(010) lithium zirconium oxide surface (Cmmm, No. 65), 19.0 Å thick film by LDA -> EA 2.68 eV
ScBi2SbSe6 (Cm), sheet, 1 layer by HSE06+D3 (remark: doubtful) -> EA 4.69 eV
SrThBr₆, sheet by HISS -> EA 3.46 eV
ZnBi2O6 (P-31m), (10-10) surface, 9.5 Å film by optPBE-vdW -> EA 6.58 eV
(010) LaTaN₂O surface (P2₁/m, No. 11), 5.8 Å thick film by r²SCAN+D3(BJ)-ATM -> EA 1.68 eV
(001) Ruddlesden–Popper dipotassium nickel tetrafluoride surface, 19.4 Å thick film by r²SCAN+rVV10 (remark: not the ground state) -> EA 1.83 eV
YCuOSe (P4/nmm), (100) surface, 7.7 Å film by mBEEF -> EA 2.46 eV
(100) SrAgTaS₄ surface (P2₁/m, No. 11), 11.8 Å thick film by GAM -> EA 4.08 eV
BaPdTe, (110) film, about 11 Å thick (on the ordered crystal's own axes), with Ca for the outermost Ba by r2SCAN -> EA 3.26 eV
(010) AgZnGaTe₃ surface (Cm, No. 8), 4.3 Å thick film by mTASK -> EA 2.51 eV
(100) BaZnBiSb surface (I4/mmm, No. 139), 4.5 Å thick film by HISS -> EA 3.82 eV
(100) AcHO₂ surface (P2₁/m, No. 11), 17.3 Å thick film by LDA -> EA 1.88 eV
(010) Ta₂VO₆ surface (C2/m, No. 12), 7.4 Å thick film by TM -> EA 3.05 eV
TaAsO5, (100) film, about 10 Å thick (on the ordered crystal's own axes), with S for the outermost O by r2SCAN -> EA 4.80 eV
(010) copper indium disulfide surface (Pnma, No. 62), 9.5 Å thick film by N12 -> EA 4.48 eV; vs expt.: CuInS2 (chalcopyrite, I-42d): electron affinity 4.04 eV
(110) gallium orthotantalate surface (I4₁md, No. 109), 11.6 Å thick film by r2SCAN -> EA 5.08 eV
(11-20) ordered BaS₀.₂₅Se₀.₇₅ surface (R-3m, No. 166), 4.6 Å thick film by LDA -> EA 1.18 eV
LaH₂Cl, neutral Cl vacancy (V_Cl) in a sheet, calculated in a cell of 72 atoms by r²SCAN+D3(BJ) (remark: doubtful) -> EA 3.77 eV
ordered ReS₀.₅Se₀.₅Te (P-1, No. 2), sheet, 2-layer stack by LDA -> EA 4.30 eV
ordered Ga₀.₅Al₀.₅Se₀.₅S₀.₅ (P3m1, No. 156), sheet, 2-layer stack by N12-SX (remark: doubtful) -> EA 3.06 eV
CaThBr₆ (Pmma, No. 51), sheet, 2-layer stack by r²SCAN+rVV10 (remark: doubtful: a label or description may not fit the structure that was computed) -> EA 4.17 eV
(010) MgY₂HfO₆ surface (P2₁/c, No. 14), 8.5 Å thick film by HSE06 -> EA 2.20 eV
(100) Sr₂AlBiO₆ surface (I4/m, No. 87), 11.1 Å thick film by r²SCAN+rVV10 -> EA 5.61 eV
(11-20) lead monosulfide surface (P6₃/mmc, No. 194), 8.1 Å thick film by LDA -> EA 3.70 eV; vs expt.: PbS (Fm-3m): electron affinity 4.6 eV (300 K)
LuPO4 (I41/a), (001) surface, 13.7 Å film by LDA -> EA 2.65 eV
LaBiO₄, (001) film, ~10 Å thick, indexed on the ordered crystal's axes, outermost O replaced by S by vdW-DF-cx -> EA 5.65 eV
(11-20) ordered Ga₀.₇₅Al₀.₂₅P₀.₅Sb₀.₅ surface (P3m1, No. 156), 6.1 Å thick film by HSE06 -> EA 4.43 eV
(110) Ba₄SbBr₅ surface (C2/m, No. 12), 9.5 Å thick film by r2SCAN -> EA 2.15 eV
germanium(II) selenide (R-3m, No. 166), sheet, 4-layer stack by LDA -> EA 4.21 eV; vs expt.: GeSe (Pnma): electron affinity 4.27 eV (ionisation energy less the band gap)
(100) LiAuS₂ surface (C2/m, No. 12), 6.7 Å thick film by r2SCAN -> EA 5.27 eV
(100) BaVAs₂O₈ surface (C2/m, No. 12), 4.1 Å thick film by HSE12s (remark: doubtful: this k-mesh is coarse for a metal) -> EA 5.75 eV
(010) ordered In₀.₂₅Al₀.₇₅As₀.₇₅Sb₀.₂₅ surface (Cm, No. 8), 8.3 Å thick film by LDA -> EA 4.18 eV